Simulation summary

crystal, symmetry, functional, volume [Å³ per atom], experimental value
RhCo, "P-6m2, #187", DFT (PBEsol), 12.3, -
rock-salt scandium mononitride, -, DFT (PBEsol), 11.2, volume = 10.94 Å³/atom (diffraction)
Mg₂CdZnO₄, "P3m1, #156", MACE-MPA-0+D3(BJ) (machine-learned potential), 13.0, -
luzonite-type In₀.₂₅Ga₀.₇₅P, "P-43m, #215", GFN1-xTB (tight binding), 23.1, -
ordered AgBr₀.₅I₀.₅, "R3m, #160", DFT (PBEsol), 31.2, -
InB₂N₃, "Cmc2₁, #36", PET-MAD-S 1.6 (machine-learned potential), 8.2, -
Al₃GaP₃As, "Cm, #8", PET-OMat-S (machine-learned potential), 21.5, -
TiNiGe half-Heusler, -, DFT (PBEsol), 14.6, -